Simulation summary

| crystal | symmetry | case | method | result | measured |
|---|---|---|---|---|---|
| CdZnSi | P6̄m2 | at p = 8 GPa | PBE | a 4.137 Å; c lattice constant 10.52 Å; ρ 6.576 g/cc; average nearest-neighbor distance 2.558 Å | - |
| ordered W₀.₅Mo₀.₅SSe | P3m1 | ε_biax = -2% in the (0001) plane | r²SCAN+rVV10 | lowest q = 0 optical phonon frequency ν_opt (minus sign if imaginary) 16.46 cm^-1 | - |
| InGa4P2As3 | R3m | on the lattice of InGa4P2Sb3 | PBEsol | average nearest-neighbor distance 2.526 Å; average nearest-neighbor distance at the 4-coordinate As site 2.589 Å | - |
| PdAuSn8 | C222 | - | PBE | a 6.635 Å; b 11.79 Å; c lattice constant 6.551 Å; ρ 8.117 g/cc; average nearest-neighbor distance 2.843 Å; shortest Au–X distance (X in the first shell) 2.913 Å | - |
| InB7P8 | Pmm2 | - | PBE+D3(BJ) | formation energy per atom 0.21 eV/atom | - |
| ScAgTi₂O₆ | I4̄2m | - | optB88-vdW | cell volume per atom 11.0 Å^3/atom | - |
| BN | - | sheet | PBE | ionization potential (IP) 5.82 eV | - |
| MgIn₂SiO₆ | I4/m | - | MACE-MPA-0 (machine-learned potential) | cell volume per atom 10.5 Å^3/atom | - |
| Ge₂N₂O | Cmc2₁ | ε_biax = +1% in the (001) plane | PBE | cell volume per atom 14.6 Å^3/atom | unstrained Ge2N2O (Cmc21): volume = 13.68 Å³/atom (diffraction) |
| Ba₃Sc₂O₅F₂ | I4/mmm | - | LAK | cell volume per atom 16.3 Å^3/atom | - |
| AlB₃N₄ | P4̄3m | +4.5% [111] uniaxial strain | GFN1-xTB (tight binding) | cell volume per atom 7.4 Å^3/atom | - |
| ordered Cd₀.₇₅Mg₀.₂₅S₀.₇₅Se₀.₂₅ | P3m1 | - | HSE06 | calculated energy gap 2.10 eV | - |